Calculated properties

- Zr2Ni2Sn (space group P42/mnm): DFT-r2SCAN cell volume per atom 17 Å3/atom; vs experiment: Zr2Ni2Sn (P4/mbm): volume = 17.05 Å³/atom (diffraction)